First-principles data

Within SCAN, the Ir-In compound Ir7In (space group Fm-3m, cubic) is found to have a computed band gap of 0.00 eV.
La2O2Se (space group I4/mmm) (+1% biaxial strain in the (001) plane) was studied in hybrid DFT (HSE06), where its computed band gap equals 3.44 eV.
the Ru-Cu-Al compound Ru2CuAl3 (space group Amm2, orthorhombic) was studied in DFT (r2SCAN), where its computed band gap equals 0.00 eV.
Within hybrid DFT (HSE06), Cd2ClI5Mn (space group Cm, monoclinic) is found to have a computed band gap of 3.04 eV.
AlGa2O7Sb (space group Cm, monoclinic) was studied in hybrid DFT (HSE06), where its computed band gap equals 3.65 eV.
Within hybrid DFT (HSE06), the rubidium niobium selenide RbNbSe3 (space group Cmc2_1, orthorhombic) is found to have a computed band gap of 0.51 eV.
Within hybrid DFT (HSE06), the barium yttrium oxide BaY2O4 (space group Cmcm, orthorhombic) is found to have a computed band gap of 4.43 eV.
Within hybrid DFT (HSE06), BaCCsFO3 (space group P-6m2, hexagonal) is found to have a computed band gap of 5.90 eV.
orthorhombic GeSe (ε_biax = -1.5% in the (001) plane, all other strains zero) was studied in DD-r2SCANH, where its computed band gap equals 1.28 eV. In experiments on unstrained GeSe (orthorhombic, Pnma), the band gap is 1.14 eV (single crystal).
Within hybrid DFT (HSE06), SrCu2O2 (space group I41/amd) (+2% uniaxial strain along [001], other dimensions held) is found to have a computed band gap of 3.23 eV. When unstrained SrCu2O2 (I41/amd) is measured, the band gap is 3.34 eV (polycrystal, spectroscopic ellipsometry).
the niobium nitride NbN (space group Pm-3m, cubic) (with the lattice vectors of NbO) was studied in hybrid DFT (HSE06), where its computed band gap equals 0.00 eV. When unstrained NbN (δ, cubic, Fm-3m) is measured, the band gap is 0 eV (a metal, no gap).
Al2In4N5P (space group P3m1, trigonal) was studied in rev-vdW-DF2, where its computed band gap equals 0.00 eV.
Within evGW0@r2SCAN, the sodium mercury chloride Na2HgCl4 (space group Cmmm, orthorhombic) is found to have a computed band gap of 5.07 eV.
Within HISS, Cl5CoFSn (space group P1, triclinic) is found to have a computed band gap of 4.28 eV.
Within r2SCAN+D3(BJ)-ATM, Na2CdSnS4 (space group I-4) is found to have a computed band gap of 2.45 eV.
Within hybrid DFT (HSE06), antiperovskite AuCa3N is found to have a computed band gap of 0.00 eV.
Pb6CdSe7 (space group I4/mmm) was studied in r2SCAN+rVV10, where its computed band gap equals 0.71 eV.
Y2LaGaN (space group P4/mmm) was studied in r2SCAN+SOC, where its computed band gap equals 0.00 eV.
AuNbF6 (space group Fm-3m) was studied in PBE0, where its computed band gap equals 4.77 eV.
ordered Sn0.5Ge0.5Se2 (space group C2/m, monoclinic) was studied in r2SCAN+D3(BJ), where its computed band gap equals 0.41 eV.
the sodium lithium silver iodide NaLi2AgI4 (space group I-42m, tetragonal) (uniaxially strained by -4.5% along [110], zero transverse strain) was studied in DFT (r2SCAN), where its computed band gap equals 3.65 eV.
1T-SiTe2 (space group P-3m1) (+2.4% biaxial strain in the (0001) plane, other dimensions held) was studied in MS-PBEl, where its computed band gap equals 0.00 eV.
the W-Mo compound WMo2 (space group P-1, triclinic) (-1.5% isotropic strain within the (010) plane) was studied in HISS, where its computed band gap equals 0.00 eV.
La2MgO6Si (space group R-3, rhombohedral) (with the lattice vectors of MgY2SiO6) was studied in hybrid DFT (HSE06), where its computed band gap equals 5.37 eV.